First-principles data

rock-salt ScBi [Fm-3m], (001) surface, 14.9 Å film by PET-MAD-S 1.6 (machine-learned potential) -> surface energy per unit area 0.53 J/m2
orthorhombic W$_{2}$MoSi$_{6}$ [C222], (001) surface plane, 6.6 Å thick layer by PBE (remark: doubtful: it includes the strain energy of another functional's geometry) -> surface energy per unit area 2.11 J/m2
In2O3 [Pbca], Zn substituting for In (site 1 of 2), 1 in 16 by optB88-vdW -> calculated energy separation between the highest filled and lowest empty states 0.000 eV
rhombohedral MgSnSb$_{2}$ [R3m], (11$\bar{2}$0) surface plane, 4.6 Å thick layer by PBEsol -> surface energy per unit area 0.38 J/m2
hexagonal TiS$_{2}$ [P6$_{3}$/mmc] by LDA -> average volume per atom 17.6 Å³ per atom; vs measured: TiS2 (C2/m): volume 39.12 Å³/atom (diffraction)
2H-WSe2 [P63/mmc], neutral F interstitial, 24-atom cell, Se-rich by PBE+D3(BJ) -> formation enthalpy 0.11 eV
trigonal Li$_{5}$Al$_{4}$ [P$\bar{3}$m1], (10$\bar{1}$0) surface plane, 3.8 Å thick layer by PBE -> density of states within about 0.2 eV of the Fermi energy 0.363 states/eV per atom
trigonal ordered In$_{0.5}$Ga$_{0.5}$P [P3m1], neutral phosphorus on the gallium site (site 1 of 3), 36-atom simulation cell, with respect to the elemental phases by PBE+D3 (remark: doubtful: it includes the strain energy of another functional's geometry) -> formation enthalpy 2.38 eV
HfZrS3Se [P3m1] by HSE06 -> calculated widest gap in the density of states around E$_{F}$ 1.109 eV, calculated energy separation between the highest filled and lowest empty states 1.109 eV
trigonal Pd$_{2}$Si [P31m], germanium incorporated on the silicon sublattice (site 2 of 2), substitution level 1/9 by RPBE -> density of states within about 0.4 eV of the Fermi energy 0.211 states/eV per atom
monoclinic PdTa$_{2}$S$_{2}$Se$_{4}$ [Cm], 2D form, 1 layer thick by PBEsol -> density of states within about 0.2 eV of the Fermi energy 0.145 states/eV per atom
monoclinic Rb$_{2}$KNaS$_{6}$ [Cm] by MACE-MPA-0+D3(BJ) (machine-learned potential) -> K$_{0}$ 21 GPa
β-RuP$_{4}$ [P$\bar{1}$], (010) surface plane, 13.2 Å thick layer by PBEsol (remark: doubtful: the gap is so narrow that the bands may be crossed or inverted) -> calculated E$_{g}$ 0.11 eV; vs measured: bulk RuP4 (h, triclinic, P-1): band gap 0.64 eV (powder, 400 to 550 K, thermal gap, twice the resistivity activation energy, resistivity vs temperature)
orthorhombic Fe$_{2}$CoNiB$_{2}$ [Fmm2], (110) surface plane, 7.2 Å thick layer by MACE-MPA-0 (machine-learned potential) -> surface energy per unit area 2.66 J/m2
orthorhombic ordered WS$_{1.5}$Te$_{0.5}$ [Pmn2$_{1}$], 2D form, N = 2 layers by LDA (remark: doubtful) -> E$_{vac}$ − E$_{CBM}$ 5.32 eV
lautite (CuAsS), neutral argon in an interstitial position, 24-atom simulation cell by r2SCAN+SOC -> density of states within about 0.4 eV of the Fermi energy 0.114 states/eV per atom